Compound & Space group & System & Functional & Remark & Result & expt. \\
\hline
ordered InCl$_{0.5}$Br$_{0.5}$ & - & two-dimensional (2D) nanosheet, biaxial strain ε$_{∥}$ = +2% & GLLB-SC & - & electron effective mass m* 0.37 m0 & - \\
rutile SnO$_{2}$ & - & - & r2SCAN & - & V/N 12.1 Å3/atom & volume 11.92 Å³/atom (diffraction) \\
PbZrO3 & Pnma & +3% uniaxial strain along [010] & PBEsol & - & largest Zr–ligand distance in the first coordination shell 2.148 angstrom; average lateral strain -0.938 % & - \\
ZrSiC2 & R3m & +3.6% biaxial strain in the (0001) plane, other dimensions held & PBEsol & - & wavenumber of the lowest-lying optical phonon at the Brillouin zone centre (negative if imaginary) 145.3 1/cm & - \\
clinopyroxene MgGeO3 & C2/c & +1.5% uniaxial strain along [001] & PBE & - & V/N 11.4 Å3/atom & unstrained MgGeO3 (C2/c): volume 10.88 Å³/atom (293 K, diffraction) \\
rocksalt SnSb & - & +1% [001] uniaxial strain, lateral dimensions fixed & r2SCAN & - & average distance from each atom to its closest neighbor 3.070 angstrom; shortest center-to-vertex distance in the Sb coordination polyhedron 3.070 angstrom; largest Sb–ligand distance in the first coordination shell 3.100 angstrom & - \\
In$_{6}$Se$_{5}$S & - & two-dimensional (2D) nanosheet & PBE & doubtful & E$_{vac}$ − E$_{CBM}$ 4.32 eV & - \\
ScIn$_{2}$AlO$_{6}$ (scandium indium aluminum oxide) & R3, rhombohedral & - & LDA & doubtful: it includes the strain energy of another functional's geometry & formation energy -2.66 eV/atom & - \\
GdYSi$_{4}$ (gadolinium yttrium silicide) & I-4m2, tetragonal & - & MACE-MPA-0 (machine-learned potential) & - & bulk modulus B 89 GPa & - \\
CeRuPO & P4/nmm & at 20 GPa & LDA & doubtful: the average over energy may be far from the value at the Fermi level itself, and can even change the other way & N(E) within ~0.2 eV of E$_{F}$ 0.893 states/eV per atom & - \\
vacancy-ordered double perovskite Rb$_{2}$TeCl$_{6}$ & Fm-3m, cubic & -3.6% equibiaxial strain in (001) & LDA & - & electron effective mass m* 0.42 m0 & - \\
Ga2NP & Cm & +1.5% uniaxial strain along [001] & PBE+D3(BJ) & - & E(ε) − E(0) 1.655 meV atom⁻¹; tension-positive uniaxial stress 2.276 GPa & - \\
BP & P-6m2, hexagonal & - & r2SCAN & - & N(E) within ~0.2 eV of E$_{F}$ 0.281 states/eV per atom; average band velocity magnitude at E$_{F}$ 16.16 10⁵ m/s & - \\
AlB$_{5}$N$_{6}$ & Cm, monoclinic & at a pressure of 16 GPa & HSE06@PBE & - & computed minimum vertical band gap 7.249 eV & - \\
ordered AlP$_{0.25}$As$_{0.75}$ & Pmm2, orthorhombic & +1% equibiaxial strain in (001) & PBEsol+D3(BJ) & - & V/N 21.9 Å3/atom & - \\
intermetallic NaAg$_{2}$ & Fd-3m, cubic & - & MACE-MPA-0 (machine-learned potential) & - & formation energy -0.11 eV/atom & - \\
In$_{3}$GaPSb$_{3}$ & Pmm2, orthorhombic & - & PBEsol & - & bulk modulus B 50 GPa & - \\
InSb-I & - & under uniaxial strain of -0.5% in the [111] direction & HSE06 & doubtful: the gap is so narrow that the bands may be crossed or inverted & computed E$_{gap}$ 0.08 eV & unstrained InSb (F-43m): band gap 0.16 eV \\
rhombohedral perovskite AlBiO$_{3}$ & - & - & SCAN & - & harmonic average of the effective mass of holes over crystal directions 1.562 m0 & - \\
Ta3Hf2C5 & I4/mmm & - & r2SCAN & - & formation energy -0.92 eV/atom & - \\
Mg3CdZn2Se6 & P3m1 & +3.38% shear strain between [1-100] and [0001] & MACE-MPA-0 (machine-learned potential) & - & E(ε) − E(0) 1.414 meV atom⁻¹; stress in shear 0.501 GPa & - \\
BaSb$_{2}$ (barium antimonide) & P6/mmm, hexagonal & - & PBE+D3 & - & elastic tensor component C$_{13}$ 12.20 GPa; elastic tensor component C$_{33}$ 40.37 GPa; elastic tensor component C$_{44}$ 10.13 GPa; Poisson's ratio ν$_{H}$ in the Hill approximation 0.361; v$_{L}$ (polycrystal) 2.821 km/s; polycrystalline transverse sound velocity 1.316 km/s & - \\
LiInO2 & Pna21 & at 4 GPa & MACE-MPA-0 (machine-learned potential) & - & V/N 12.7 Å3/atom & - \\
KCuH$_{3}$ (potassium copper hydride) & I4/mcm, tetragonal & under uniaxial strain of -1.2% in the [110] direction & r2SCAN & doubtful: the cells may differ in a second way, such as a distortion that only some of them made, so their differences needn't come from the stated change & wavenumber of the lowest-lying optical phonon at the Brillouin zone centre (negative if imaginary) 83.19 1/cm & - \\
Ca$_{3}$VS$_{4}$ (calcium vanadium sulfide) & Pm-3m, cubic & - & PBEsol & - & ρ$_{calc}$ 3.042 g/cc; average distance from each atom to its closest neighbor 2.734 angstrom; cell parameter a 5.467 angstrom; S-site bond length averaged over the 6 nearest neighbours 2.734 angstrom & - \\
InAlS3 & Cm & -2% uniaxial strain along [010] & GW (G0W0 from PBE) & - & computed minimum vertical band gap 2.702 eV & - \\
HfB (hafnium boride) & Fm-3m, cubic & same cell size and shape as HfC & PBEsol & - & average distance from each atom to its closest neighbor 2.302 angstrom; B-site bond length averaged over the 6 nearest neighbours 2.302 angstrom & - \\
β-Ge$_{3}$N$_{4}$ & - & -1.5% equibiaxial strain in (0001) & PBEsol & - & low-frequency dielectric constant 10.3 & Ge3N4 (phase not stated): static permittivity 6.5 (film) \\
Mn2NiCd & P4/mmm & - & PET-OMat-S (machine-learned potential) & - & elastic tensor component C$_{44}$ 71.14 GPa; Poisson's ratio ν$_{H}$ in the Hill approximation 0.303; v$_{L}$ (polycrystal) 4.415 km/s; polycrystalline transverse sound velocity 2.345 km/s; elastic Debye temperature θ$_{D}$ 317.4 K & - \\
Ge9C & Imm2 & - & PET-OMat-S (machine-learned potential) & without LO-TO splitting & ω$_{max}$(Γ) 596 1/cm & - \\
ZnGe$_{2}$HfO$_{5}$ & P3m1, trigonal & - & LDA & doubtful & electron effective mass m* 0.65 m0 & - \\
Co2RhNiP2 & P-62m & at 15 GPa & PBE & - & V/N 10.9 Å3/atom & - \\